DFT results

- hexagonal KLaO$_2$ in P6$_3$/mmc: r²SCAN volume 18.6 Å³ per atom [expt.: KLaO2 (R-3m): volume 18.49 Å³/atom (diffraction)]
- orthorhombic AuCuS in Cmcm: optPBE-vdW volume 19.4 Å³ per atom
- orthorhombic Nb$_4$Au in Fmmm: PBEsol volume 17.3 Å³ per atom
- tetragonal Pb$_4$STe$_3$ in P4/mmm, ε_[001] = -1%, uniaxial: PBEsol volume 31.4 Å³ per atom